Relaxed structures from a DFT study of interstitial Fe in Nb2O5 (C2/c)

They can include metastable forms and reference structures, such as a clean host or a free molecule. Learned potentials proposed many of the starting structures, and made any amorphous part.

A periodic cell (FeNb20O50, charge +6), relaxed in DD-RSH-CAM with forces of up to 0.12 eV/Å left:
71
Lattice="6.3972 -7.3394 0.0298 -7.8231 -2.4465 5.3619 -4.9713 -7.3394 -5.4214" pbc="T T T"
Nb -0.832 -13.648 -4.324
Nb -3.489 -11.014 -4.086
O 0.969 -14.028 -3.963
Nb -3.582 -6.221 -3.96
O -1.732 -15.039 -3.451
O -1.703 -10.126 -3.324
O 2.158 -11.981 -2.792
O -4.165 -9.663 -2.658
O -7.065 -10.058 -2.619
O -0.785 -7.637 -2.532
O -1.264 -12.58 -2.408
O -2.633 -12.186 -2.175
O 3.161 -9.485 -2.06
O -3.286 -7.035 -2.029
Nb -7.889 -8.748 -1.479
Nb 2.228 -10.955 -1.355
Nb -1.392 -10.639 -1.377
O 0.26 -5.441 -1.42
O -5.961 -12.803 -1.324
O 0.383 -10.297 -1.336
Nb -4.332 -8.551 -1.281
O -6.126 -7.728 -1.343
Nb -1.532 -6.168 -1.332
Nb 1.971 -6.087 -1.31
Nb -4.282 -13.617 -1.235
O -8.873 -11.895 -0.717
O -8.534 -6.961 -0.694
O -2.461 -9.356 -0.583
O 3.973 -6.998 -0.635
Fe -6.823 -6.061 -0.622
O -2.568 -4.6 -0.644
O -5.274 -5.382 -0.326
O -4.816 -15.011 -0.128
O -4.95 -9.988 -0.09
O 1.439 -7.58 -0.132
O 1.45 -2.7 -0.103
O -1.327 -11.984 0.011
O -7.88 -14.36 0.142
O -7.888 -9.546 0.092
O -1.522 -2.205 0.081
O -1.499 -7.041 0.18
O -3.846 -12.546 0.644
O 2.429 -5.217 0.606
O -10.388 -10.121 0.717
O -3.978 -7.63 0.693
O -4.021 -2.801 0.662
O -6.782 -6.636 1.119
Nb -2.085 -3.673 1.249
O -6.756 -11.634 1.316
Nb -8.548 -10.992 1.31
Nb 1.409 -8.623 1.328
Nb -5.009 -10.975 1.41
O -0.397 -9.169 1.378
Nb -2.175 -8.551 1.431
Nb -8.725 -6.149 1.399
O -0.324 -4.295 1.357
Nb -4.821 -6.164 1.55
O -9.617 -7.668 2.022
O -3.213 -5.186 1.952
O -3.148 -10.101 2.076
O -5.664 -9.535 2.572
O -5.693 -4.578 2.551
O 0.806 -7.117 2.653
O -2.241 -7.532 2.887
O -8.521 -5.166 2.856
O -4.775 -6.981 3.3
O -4.657 -2.106 3.36
Nb -2.78 -11.002 3.965
Nb -5.656 -3.661 4.042
O -1.066 -10.339 4.124
Nb -2.807 -6.053 4.111

A periodic cell (FeNb20O50, charge +6, net moment 4 μB), relaxed in DD-RSH-CAM with forces of up to 0.22 eV/Å left:
71
Lattice="6.3972 -7.3394 0.0298 -7.8231 -2.4465 5.3619 -4.9713 -7.3394 -5.4214" pbc="T T T"
Nb -0.848 -13.644 -4.351
Nb -3.509 -11.046 -4.086
O 0.954 -14.015 -3.939
Nb -3.598 -6.221 -3.945
O -1.741 -15.038 -3.453
O -1.697 -10.111 -3.344
O 2.173 -11.984 -2.755
O -4.157 -9.688 -2.679
O -7.077 -10.086 -2.626
O -1.306 -12.541 -2.473
O -0.791 -7.643 -2.512
O -2.66 -12.148 -2.216
O 3.193 -9.434 -2.082
O -3.302 -7.024 -2.023
Nb -7.908 -8.793 -1.486
Nb 2.259 -10.884 -1.362
Nb -1.389 -10.615 -1.358
O 0.414 -10.286 -1.363
O -6.111 -7.775 -1.401
O 0.256 -5.45 -1.407
O -5.916 -12.782 -1.287
Nb -4.313 -8.581 -1.301
Nb -1.528 -6.159 -1.332
Nb 1.947 -6.166 -1.298
Nb -4.243 -13.667 -1.215
Fe -6.825 -6.086 -0.813
O -2.242 -14.337 -0.677
O -8.857 -11.885 -0.704
O -2.545 -4.58 -0.653
O -2.471 -9.309 -0.589
O 3.952 -7.009 -0.648
O -5.105 -5.221 -0.273
O -4.871 -15.027 -0.125
O -4.946 -9.986 -0.105
O 1.413 -7.629 -0.137
O 1.455 -2.713 -0.102
O -1.34 -11.893 -0.032
O -7.869 -14.367 0.135
O -7.877 -9.544 0.098
O -1.525 -2.212 0.076
O -1.51 -7.019 0.192
O -3.838 -12.547 0.648
O 2.412 -5.248 0.608
O -10.386 -10.113 0.729
O -4.022 -7.593 0.688
O -4.014 -2.808 0.661
O -6.747 -6.607 1.163
O -6.742 -11.629 1.314
Nb -8.554 -11.001 1.325
O -0.336 -4.311 1.343
Nb -2.12 -3.718 1.251
Nb -4.989 -11 1.378
O -0.409 -9.175 1.372
Nb 1.391 -8.643 1.355
Nb -2.186 -8.533 1.432
Nb -8.682 -6.168 1.389
Nb -4.877 -6.248 1.699
O -9.599 -7.657 2.013
O -3.218 -5.203 2.015
O -3.146 -10.072 2.064
O -5.671 -9.534 2.554
O 0.794 -7.128 2.641
O -5.694 -4.568 2.557
O -8.517 -5.152 2.835
O -2.243 -7.509 2.889
O -4.78 -7.013 3.382
O -4.666 -2.119 3.36
Nb -2.764 -11.013 3.973
Nb -2.739 -6.015 4.131
Nb -5.662 -3.689 4.077
O -7.452 -2.99 4.109

A periodic cell (FeNb20O50, charge +4, net moment 2 μB), relaxed in DD-RSH-CAM with forces of up to 0.15 eV/Å left:
71
Lattice="6.3972 -7.3394 0.0298 -7.8231 -2.4465 5.3619 -4.9713 -7.3394 -5.4214" pbc="T T T"
Nb -3.511 -10.995 -4.068
Nb -0.752 -13.508 -4.022
O -5.308 -6.774 -4.046
Nb -3.507 -6.338 -3.939
O -1.725 -14.994 -3.367
O -1.725 -10.108 -3.382
O 2.081 -11.795 -3.004
O -4.197 -9.503 -2.844
O -7.16 -10.049 -2.654
O -0.772 -12.494 -2.573
O -0.756 -7.596 -2.639
O -3.25 -11.917 -2.085
O -3.277 -6.957 -2.06
O 3.122 -9.434 -1.943
Nb -4.09 -13.476 -1.447
Nb -1.455 -10.987 -1.357
Nb -7.818 -8.609 -1.421
O -6.051 -7.959 -1.368
Nb -1.413 -6.051 -1.395
Nb 2.165 -10.934 -1.317
O 0.354 -10.408 -1.293
Nb -4.251 -8.563 -1.348
O 0.377 -5.453 -1.303
Nb 2.14 -6.109 -1.218
O -6.033 -12.909 -1.143
O -8.84 -11.93 -0.756
O -2.525 -14.392 -0.698
O -2.461 -9.461 -0.714
O 4.003 -6.973 -0.651
O -2.461 -4.566 -0.731
O -4.919 -5.18 -0.185
O -4.944 -10.026 -0.138
O 1.511 -7.588 -0.079
O 1.486 -2.709 -0.129
O -5.039 -14.868 -0.013
O -1.679 -12.013 0.092
O -7.861 -9.592 0.056
O -1.48 -7.078 0.063
O -1.454 -2.185 0.11
O -7.608 -14.22 0.222
O -10.354 -10.143 0.605
O -3.961 -2.8 0.62
Fe -5.996 -13.482 0.651
O -4.307 -12.636 0.732
O -3.952 -7.655 0.661
O 2.544 -5.186 0.67
O -6.711 -11.818 1.32
Nb -8.527 -11.072 1.297
O -0.345 -9.217 1.302
Nb -2.111 -8.53 1.278
O -6.775 -6.769 1.314
Nb -8.544 -6.187 1.318
Nb -4.972 -6.144 1.278
Nb -2.107 -3.685 1.284
Nb -4.902 -10.807 1.436
Nb 1.445 -8.651 1.366
O -0.338 -4.304 1.356
O -3.177 -10.102 1.991
O -9.581 -7.691 1.994
O -3.107 -5.236 2.038
O 0.721 -7.092 2.531
O -5.62 -4.668 2.525
O -5.726 -9.498 2.587
O -8.641 -5.145 2.736
O -2.147 -7.595 2.775
O -4.67 -2.133 3.318
O -4.612 -7.03 3.422
Nb -2.99 -6.078 3.882
Nb -2.85 -10.969 4.042
O -1.058 -10.388 4.015
Nb -5.672 -3.665 3.979

A periodic cell (FeNb20O50, charge +4, net moment 4 μB), relaxed in DD-RSH-CAM with forces of up to 0.33 eV/Å left:
71
Lattice="6.3972 -7.3394 0.0298 -7.8231 -2.4465 5.3619 -4.9713 -7.3394 -5.4214" pbc="T T T"
Nb -0.729 -13.537 -4.056
O -5.284 -6.737 -4.053
Nb -3.533 -10.966 -4.04
Nb -3.458 -6.313 -3.943
O -1.73 -15.014 -3.392
O -1.721 -10.114 -3.38
O 2.132 -11.833 -2.913
O -4.204 -9.522 -2.833
O -7.161 -10.059 -2.655
O -0.772 -12.487 -2.625
O -0.751 -7.595 -2.623
O -3.258 -11.952 -2.052
O -3.257 -6.982 -2.057
O 3.108 -9.4 -1.997
Nb -4.139 -13.515 -1.449
Nb -1.464 -11.014 -1.366
Nb -7.838 -8.604 -1.417
O -6.046 -7.974 -1.374
Nb -1.449 -6.051 -1.38
Nb 2.158 -10.912 -1.279
O 0.351 -10.416 -1.313
Nb -4.266 -8.581 -1.316
O 0.358 -5.427 -1.293
O -6.057 -12.939 -1.21
Nb 2.116 -5.994 -1.134
O -8.834 -11.925 -0.778
O -2.498 -14.41 -0.719
O -2.442 -9.49 -0.716
O 3.989 -6.99 -0.652
O -2.465 -4.567 -0.723
O -4.926 -5.185 -0.2
O -4.909 -10.057 -0.113
O 1.499 -7.601 -0.123
O 1.487 -2.712 -0.117
O -4.95 -14.834 0.036
O -7.799 -14.327 0.123
O -1.63 -12.03 0.102
O -7.852 -9.588 0.061
O -1.475 -7.09 0.069
O -1.469 -2.198 0.094
O -10.333 -10.151 0.613
O -3.942 -7.678 0.632
O -3.96 -2.802 0.608
O -4.055 -12.597 0.689
O 2.473 -5.214 0.671
Fe -6.196 -13.519 0.762
O -6.709 -11.755 1.344
Nb -8.563 -11.042 1.301
O -0.333 -9.236 1.3
Nb -2.095 -8.558 1.268
Nb 1.451 -8.632 1.344
O -6.729 -6.788 1.322
Nb -8.479 -6.19 1.333
Nb -4.926 -6.144 1.268
Nb -2.099 -3.679 1.282
O -0.341 -4.318 1.359
Nb -4.994 -10.664 1.564
O -3.177 -10.104 2.027
O -9.557 -7.696 2.006
O -3.148 -5.241 1.983
O -5.764 -9.353 2.548
O 0.717 -7.116 2.51
O -5.64 -4.66 2.509
O -2.154 -7.599 2.744
O -8.596 -5.156 2.756
O -4.667 -2.14 3.314
O -4.633 -7.022 3.395
Nb -2.965 -6.069 3.862
Nb -2.832 -10.959 4.027
O -1.051 -10.378 4.039
Nb -5.657 -3.674 3.963

A periodic cell (FeNb20O50, charge +3, net moment 5 μB), relaxed in DD-RSH-CAM with forces of up to 0.29 eV/Å left:
71
Lattice="6.3972 -7.3394 0.0298 -7.8231 -2.4465 5.3619 -4.9713 -7.3394 -5.4214" pbc="T T T"
Nb -0.757 -13.503 -4.054
Nb -3.509 -11.01 -4.074
O -5.31 -6.737 -4.052
Nb -3.48 -6.327 -3.967
O -1.733 -14.998 -3.374
O -1.713 -10.107 -3.4
O 2.118 -11.867 -2.885
O -4.189 -9.502 -2.851
O -0.766 -12.472 -2.611
O -7.161 -10.05 -2.634
O -0.763 -7.589 -2.63
O -3.251 -11.919 -2.063
O -3.259 -6.977 -2.051
O 3.147 -9.441 -1.945
Nb -4.138 -13.451 -1.414
Nb -1.445 -10.982 -1.367
Nb -7.835 -8.579 -1.41
Nb -4.247 -8.548 -1.361
O -6.051 -7.953 -1.377
Nb -1.422 -6.044 -1.386
Nb 2.169 -10.928 -1.269
O 0.363 -10.384 -1.319
Nb 2.15 -6.103 -1.265
O 0.371 -5.465 -1.323
O -6.059 -12.928 -1.208
O -8.826 -11.92 -0.764
O -2.511 -14.372 -0.704
O -2.454 -9.46 -0.718
O 3.982 -6.991 -0.657
O -2.446 -4.559 -0.705
O -4.936 -10.035 -0.153
O -4.927 -5.168 -0.163
O 1.495 -7.598 -0.086
O 1.489 -2.722 -0.137
O -4.979 -14.918 0.005
O -7.776 -14.315 0.132
O -1.591 -11.991 0.087
O -7.865 -9.564 0.065
O -1.471 -7.076 0.07
O -1.454 -2.18 0.126
O -10.342 -10.169 0.608
O -3.963 -7.663 0.646
O -3.954 -2.791 0.641
O -4.147 -12.588 0.721
O 2.486 -5.211 0.679
Fe -6.129 -13.526 0.765
O -6.708 -11.761 1.329
Nb -8.537 -11.045 1.296
O -0.346 -9.212 1.314
Nb -2.114 -8.535 1.268
O -6.797 -6.755 1.288
Nb -8.589 -6.155 1.307
Nb -4.994 -6.161 1.288
Nb -2.118 -3.689 1.311
Nb -4.851 -10.852 1.398
Nb 1.444 -8.619 1.372
O -0.338 -4.302 1.363
O -3.161 -10.097 1.992
O -9.575 -7.689 1.998
O -3.126 -5.234 2.014
O -5.629 -4.667 2.526
O -5.694 -9.517 2.582
O 0.728 -7.096 2.565
O -2.161 -7.597 2.76
O -8.62 -5.142 2.751
O -4.667 -2.132 3.335
O -4.643 -7.032 3.374
Nb -2.972 -6.076 3.868
Nb -2.849 -10.978 4.049
O -1.056 -10.39 4.035
Nb -5.664 -3.665 3.981

A periodic cell (FeNb20O50, charge +2, net moment 4 μB), relaxed in DD-RSH-CAM with forces of up to 0.23 eV/Å left:
71
Lattice="6.3972 -7.3394 0.0298 -7.8231 -2.4465 5.3619 -4.9713 -7.3394 -5.4214" pbc="T T T"
Nb -0.749 -13.506 -4.059
Nb -3.52 -11.026 -4.068
O -5.313 -6.748 -4.051
Nb -3.489 -6.278 -3.985
O -1.735 -15.011 -3.381
O -1.704 -10.106 -3.404
O 2.132 -11.913 -2.829
O -4.189 -9.514 -2.84
O -0.766 -12.479 -2.614
O -7.161 -10.06 -2.623
O -0.762 -7.583 -2.613
O -3.246 -11.915 -2.059
O -3.252 -6.986 -2.051
O 3.163 -9.453 -1.959
Nb -4.148 -13.443 -1.403
Nb -1.434 -10.976 -1.37
Nb -7.839 -8.569 -1.41
Nb -4.24 -8.538 -1.364
O -6.049 -7.953 -1.385
Nb -1.422 -6.052 -1.381
O -6.058 -12.909 -1.297
Nb 2.173 -10.958 -1.291
O 0.363 -10.379 -1.319
Nb 2.162 -6.089 -1.284
O 0.368 -5.47 -1.33
O -2.492 -14.365 -0.704
O -8.819 -11.922 -0.75
O -2.449 -9.458 -0.718
O 3.957 -7.019 -0.661
O -2.443 -4.561 -0.702
O -4.927 -10.033 -0.149
O 1.479 -7.606 -0.092
O -4.923 -5.163 -0.15
O 1.493 -2.718 -0.122
O -4.966 -14.918 -0.022
O -7.879 -14.428 0.055
O -1.543 -11.983 0.084
O -7.868 -9.548 0.068
O -1.471 -7.075 0.079
O -1.455 -2.186 0.13
O -10.343 -10.148 0.621
O -3.963 -7.663 0.644
Fe -6.215 -13.488 0.718
O -4.045 -12.559 0.709
O 2.45 -5.226 0.69
O -3.943 -2.786 0.664
O -6.716 -11.688 1.35
Nb -8.544 -11.031 1.302
O -0.35 -9.206 1.328
Nb -2.119 -8.546 1.276
O -6.789 -6.747 1.289
Nb -4.986 -6.16 1.303
Nb -8.584 -6.141 1.306
Nb -2.143 -3.701 1.325
Nb -4.848 -10.884 1.387
Nb 1.453 -8.614 1.362
O -0.349 -4.301 1.354
O -3.157 -10.096 1.994
O -9.57 -7.677 1.997
O -3.151 -5.237 2.007
O -5.638 -4.657 2.541
O -5.669 -9.518 2.582
O 0.748 -7.095 2.579
O -2.173 -7.594 2.758
O -8.598 -5.143 2.762
O -4.664 -7.028 3.354
O -4.666 -2.135 3.354
Nb -2.943 -6.077 3.909
O -1.06 -10.387 4.045
Nb -5.668 -3.659 3.998
Nb -2.86 -10.991 4.053

A periodic cell (FeNb20O50, charge +1, net moment 3 μB), relaxed in DD-RSH-CAM with forces of up to 0.15 eV/Å left:
71
Lattice="6.3972 -7.3394 0.0298 -7.8231 -2.4465 5.3619 -4.9713 -7.3394 -5.4214" pbc="T T T"
Nb -0.747 -13.502 -4.055
Nb -3.523 -11.021 -4.063
O -5.326 -6.761 -4.042
Nb -3.501 -6.279 -3.989
O -1.726 -15.009 -3.382
O -1.732 -10.112 -3.393
O 2.143 -11.919 -2.825
O -4.199 -9.517 -2.847
O -0.756 -12.475 -2.609
O -7.158 -10.054 -2.637
O -0.774 -7.586 -2.608
O -3.235 -11.913 -2.058
O 3.15 -9.446 -1.971
O -3.261 -7 -2.042
Nb -4.136 -13.434 -1.381
Nb -1.429 -10.975 -1.368
Nb -7.828 -8.576 -1.414
Nb -4.249 -8.565 -1.352
O -6.05 -7.946 -1.382
Nb -1.428 -6.072 -1.382
O -6.04 -12.892 -1.312
Nb 2.179 -10.959 -1.285
O 0.372 -10.378 -1.32
Nb 2.154 -6.076 -1.28
O 0.352 -5.459 -1.326
O -8.833 -11.915 -0.753
O -2.479 -14.386 -0.72
O -2.427 -9.452 -0.712
O -2.449 -4.559 -0.699
O 3.966 -7.007 -0.646
O -4.91 -10.054 -0.198
O 1.483 -7.593 -0.092
O -4.924 -5.162 -0.145
O 1.487 -2.724 -0.124
O -4.985 -14.958 -0.041
O -7.849 -14.406 0.077
O -1.528 -11.977 0.082
O -7.871 -9.553 0.064
O -1.475 -7.069 0.08
O -1.463 -2.188 0.111
O -3.998 -12.659 0.646
O -10.36 -10.153 0.612
Fe -6.134 -13.423 0.736
O -3.967 -7.672 0.659
O 2.459 -5.214 0.706
O -3.946 -2.783 0.657
Nb -8.569 -11.04 1.302
O -0.338 -9.201 1.331
Nb -2.133 -8.571 1.304
O -6.794 -6.738 1.277
Nb -4.997 -6.168 1.307
Nb -8.619 -6.138 1.3
Nb -2.145 -3.705 1.31
O -6.801 -11.701 1.357
Nb -4.887 -10.875 1.388
Nb 1.446 -8.602 1.366
O -0.353 -4.304 1.352
O -3.093 -10.069 2.028
O -9.58 -7.688 1.985
O -3.157 -5.224 1.996
O -5.649 -4.654 2.535
O -5.665 -9.472 2.594
O 0.764 -7.103 2.589
O -2.159 -7.574 2.766
O -8.611 -5.148 2.762
O -4.666 -2.142 3.344
O -4.655 -7.007 3.359
Nb -2.925 -6.085 3.929
Nb -2.863 -10.976 4.037
Nb -5.664 -3.663 3.993
O -7.456 -3.053 4.019

A periodic cell (FeNb20O50, net moment 2 μB), relaxed in DD-RSH-CAM with forces of up to 0.13 eV/Å left:
71
Lattice="6.3972 -7.3394 0.0298 -7.8231 -2.4465 5.3619 -4.9713 -7.3394 -5.4214" pbc="T T T"
Nb -0.741 -13.485 -4.079
O -5.32 -6.771 -4.057
Nb -3.523 -11.036 -4.031
Nb -3.507 -6.281 -3.97
O -1.724 -15.012 -3.394
O -1.721 -10.096 -3.414
O 2.147 -11.929 -2.818
O -4.2 -9.503 -2.839
O -7.145 -10.048 -2.656
O -0.725 -12.484 -2.625
O -0.773 -7.58 -2.609
O -3.164 -11.852 -2.08
O 3.15 -9.449 -1.989
O -3.253 -6.994 -2.038
Nb -4.165 -13.482 -1.352
Nb -1.492 -11.001 -1.378
O 0.367 -10.384 -1.358
Nb -7.839 -8.566 -1.404
O -6.034 -7.947 -1.373
Nb -1.436 -6.068 -1.376
O -6.115 -12.841 -1.31
Nb 2.138 -10.945 -1.278
Nb -4.258 -8.566 -1.334
Nb 2.151 -6.065 -1.292
O 0.35 -5.461 -1.329
O -2.391 -14.393 -0.711
O -8.86 -11.905 -0.747
O -2.424 -9.438 -0.682
O 3.962 -7.015 -0.669
O -2.441 -4.567 -0.699
O -4.902 -10.068 -0.187
O 1.479 -7.605 -0.103
O -4.928 -5.152 -0.141
O 1.481 -2.715 -0.094
O -4.99 -14.932 -0.023
O -7.875 -14.411 0.067
O -1.498 -11.972 0.094
O -7.856 -9.564 0.066
O -1.474 -7.069 0.089
O -1.461 -2.194 0.101
O -3.958 -12.653 0.648
O -10.361 -10.137 0.618
O -3.945 -2.781 0.648
Fe -6.18 -13.454 0.749
O -3.973 -7.67 0.654
O 2.444 -5.227 0.696
Nb -8.561 -11.034 1.295
O -0.338 -9.206 1.341
Nb -2.115 -8.583 1.294
O -6.786 -6.751 1.277
Nb -5.011 -6.178 1.306
Nb -8.627 -6.139 1.295
Nb -2.145 -3.702 1.304
O -6.795 -11.71 1.36
Nb -4.89 -10.887 1.406
Nb 1.458 -8.577 1.375
O -0.353 -4.309 1.361
O -3.09 -10.072 2.028
O -9.573 -7.684 1.991
O -3.168 -5.219 2
O -5.658 -4.658 2.539
O -5.677 -9.482 2.589
O 0.768 -7.121 2.577
O -2.17 -7.566 2.762
O -8.596 -5.151 2.761
O -4.689 -7.012 3.333
O -4.658 -2.153 3.356
Nb -2.907 -6.065 3.894
Nb -2.851 -10.977 4.03
Nb -5.652 -3.682 4.01
O -7.456 -3.051 4.029

A periodic cell (FeNb20O50, charge +2), relaxed in DD-RSH-CAM with forces of up to 0.15 eV/Å left:
71
Lattice="6.3972 -7.3394 0.0298 -7.8231 -2.4465 5.3619 -4.9713 -7.3394 -5.4214" pbc="T T T"
Nb -3.526 -11.019 -4.062
Nb -0.752 -13.495 -4.046
O -5.321 -6.753 -4.043
Nb -3.512 -6.245 -4.006
O -1.731 -15.001 -3.379
O -1.729 -10.108 -3.384
O 2.133 -11.868 -2.909
O -4.205 -9.525 -2.828
O -0.772 -12.487 -2.589
O -7.166 -10.053 -2.641
O -0.758 -7.591 -2.62
O -3.247 -11.92 -2.062
O -3.258 -6.989 -2.055
O 3.136 -9.445 -1.96
Nb -4.128 -13.467 -1.415
Nb -1.448 -10.981 -1.364
Nb -7.825 -8.587 -1.422
Nb -4.231 -8.536 -1.359
O -6.045 -7.958 -1.37
Nb -1.427 -6.076 -1.384
Nb 2.171 -10.967 -1.316
O 0.356 -10.403 -1.306
Nb 2.161 -6.083 -1.282
O 0.368 -5.474 -1.325
O -6.038 -12.885 -1.24
O -2.487 -14.369 -0.714
O -8.838 -11.923 -0.749
O -2.453 -9.457 -0.712
O 3.978 -6.987 -0.654
O -2.458 -4.566 -0.718
O -4.917 -5.178 -0.164
O -4.977 -14.943 -0.086
O -4.926 -10.038 -0.128
O 1.497 -7.597 -0.091
O 1.482 -2.708 -0.111
O -1.596 -11.991 0.094
O -7.874 -9.559 0.059
O -1.483 -7.078 0.074
O -1.471 -2.19 0.108
O -7.754 -14.333 0.151
O -10.352 -10.138 0.628
O -3.96 -2.791 0.642
Fe -5.984 -13.449 0.668
O -4.135 -12.609 0.721
O -3.954 -7.666 0.66
O 2.487 -5.203 0.689
O -6.743 -11.721 1.322
Nb -8.561 -11.046 1.293
O -0.36 -9.197 1.319
Nb -2.148 -8.567 1.307
O -6.768 -6.744 1.318
Nb -8.558 -6.163 1.313
Nb -4.953 -6.143 1.313
O -0.355 -4.306 1.35
Nb -2.148 -3.708 1.304
Nb -4.92 -10.917 1.388
Nb 1.445 -8.623 1.353
O -3.168 -10.1 2.002
O -9.572 -7.678 1.972
O -3.148 -5.228 2
O 0.738 -7.086 2.549
O -5.638 -4.65 2.541
O -5.676 -9.514 2.584
O -2.171 -7.585 2.778
O -8.617 -5.145 2.752
O -4.677 -2.13 3.339
O -4.639 -7.023 3.386
Nb -2.868 -10.979 4.04
O -1.068 -10.391 4.034
Nb -2.914 -6.092 3.977
Nb -5.667 -3.654 3.998

A periodic cell (FeNb20O50, charge +2, net moment 4 μB), relaxed in DD-RSH-CAM with forces of up to 0.21 eV/Å left:
71
Lattice="6.3972 -7.3394 0.0298 -7.8231 -2.4465 5.3619 -4.9713 -7.3394 -5.4214" pbc="T T T"
Nb -0.757 -13.508 -4.062
Nb -3.519 -11.022 -4.066
O -5.323 -6.745 -4.06
Nb -3.5 -6.282 -4.007
O -1.737 -15.005 -3.384
O -1.723 -10.111 -3.39
O 2.158 -11.918 -2.822
O -4.203 -9.522 -2.841
O -0.763 -12.476 -2.618
O -7.159 -10.053 -2.631
O -0.782 -7.574 -2.616
O -3.246 -11.925 -2.061
O -3.254 -6.992 -2.052
O 3.146 -9.451 -1.962
Nb -4.135 -13.468 -1.417
Nb -1.439 -10.986 -1.371
Nb -7.827 -8.576 -1.422
Nb -4.236 -8.537 -1.37
O -6.045 -7.947 -1.382
Nb -1.43 -6.059 -1.382
Nb 2.176 -10.946 -1.27
O 0.362 -10.391 -1.317
Nb 2.151 -6.086 -1.279
O 0.364 -5.465 -1.326
O -6.042 -12.922 -1.246
O -8.831 -11.912 -0.756
O -2.486 -14.361 -0.719
O -2.453 -9.465 -0.717
O 3.974 -7.003 -0.657
O -2.452 -4.559 -0.692
O -4.936 -10.029 -0.151
O -4.932 -5.173 -0.152
O -4.926 -14.968 -0.056
O 1.49 -7.606 -0.099
O 1.485 -2.722 -0.12
O -7.842 -14.368 0.085
O -1.558 -11.992 0.085
O -7.884 -9.542 0.058
O -1.478 -7.078 0.07
O -1.465 -2.191 0.115
O -10.356 -10.167 0.613
O -3.958 -7.669 0.644
O -4.078 -12.569 0.712
O 2.465 -5.222 0.686
O -3.953 -2.793 0.655
Fe -6.077 -13.434 0.813
Nb -8.573 -11.03 1.303
O -0.353 -9.211 1.314
Nb -2.135 -8.561 1.282
O -6.782 -6.754 1.305
Nb -8.569 -6.154 1.307
Nb -4.97 -6.159 1.305
Nb -2.134 -3.709 1.316
O -6.749 -11.61 1.392
Nb -4.88 -10.885 1.379
Nb 1.44 -8.622 1.357
O -0.349 -4.312 1.358
O -3.159 -10.097 1.997
O -9.57 -7.676 1.984
O -3.151 -5.229 1.99
O -5.639 -4.662 2.536
O -5.654 -9.496 2.581
O 0.732 -7.096 2.552
O -2.17 -7.59 2.753
O -8.607 -5.145 2.756
O -4.675 -2.131 3.333
O -4.649 -7.024 3.369
Nb -2.942 -6.095 3.934
Nb -2.857 -10.983 4.044
Nb -5.66 -3.663 3.99
O -7.457 -3.055 4.007

A periodic cell (FeNb20O50, charge +6, net moment 6 μB), relaxed in HSE06 with forces of up to 0.11 eV/Å left:
71
Lattice="6.3972 -7.3394 0.0298 -7.8231 -2.4465 5.3619 -4.9713 -7.3394 -5.4214" pbc="T T T"
Nb -0.757 -13.543 -4.099
O -5.359 -6.805 -4.091
Nb -3.609 -11.138 -4.043
Nb -3.581 -6.162 -4.046
O -1.747 -15.064 -3.412
O -1.697 -10.156 -3.414
O 2.165 -11.977 -2.786
O -4.2 -9.568 -2.813
O -7.083 -10.125 -2.569
O -0.699 -12.581 -2.483
O -0.775 -7.671 -2.505
O -3.17 -11.874 -2.02
O 3.172 -9.441 -2.014
O -3.257 -7.015 -1.996
Nb -1.493 -10.685 -1.601
Nb -7.948 -8.772 -1.477
Nb -4.181 -13.434 -1.351
Nb 2.224 -10.92 -1.354
Nb -4.274 -8.567 -1.357
O -6.088 -7.833 -1.417
Nb -1.483 -6.104 -1.389
O 0.328 -5.485 -1.409
O -5.962 -12.77 -1.285
O 0.305 -10.415 -1.234
Nb 2.053 -6.226 -1.223
Fe -6.745 -6.14 -0.862
O -2.224 -14.289 -0.718
O -8.844 -11.899 -0.699
O -2.527 -4.583 -0.675
O -2.427 -9.365 -0.644
O 3.943 -7.023 -0.607
O -5.039 -5.227 -0.199
O -4.801 -14.922 -0.099
O -4.94 -10.033 -0.142
O 1.398 -7.696 -0.145
O 1.431 -2.77 -0.094
O -1.464 -11.952 0.065
O -7.855 -14.411 0.174
O -7.813 -9.487 0.158
O -1.424 -6.972 0.22
O -1.481 -2.232 0.193
O -3.824 -12.533 0.704
O -10.342 -10.128 0.676
O -4.003 -7.621 0.694
O 2.415 -5.292 0.705
O -3.991 -2.843 0.703
O -6.736 -6.635 1.17
O -6.781 -11.702 1.322
Nb -5.048 -11.047 1.33
Nb -8.567 -10.935 1.267
Nb -2.045 -8.392 1.323
O -0.396 -4.431 1.338
Nb -2.179 -3.766 1.324
O -0.382 -9.249 1.425
Nb 1.429 -8.659 1.399
Nb -8.662 -6.152 1.44
Nb -4.893 -6.305 1.727
O -3.167 -10.082 2.055
O -9.557 -7.689 2.057
O -3.212 -5.253 2.051
O -5.528 -9.535 2.549
O -5.696 -4.598 2.544
O 0.776 -7.089 2.609
O -2.224 -7.561 2.883
O -8.544 -5.114 2.858
O -4.741 -7.028 3.447
O -4.679 -2.13 3.396
Nb -5.737 -3.751 4.108
Nb -2.836 -10.98 4.15
O -1.073 -10.325 4.15
Nb -2.767 -6.046 4.157
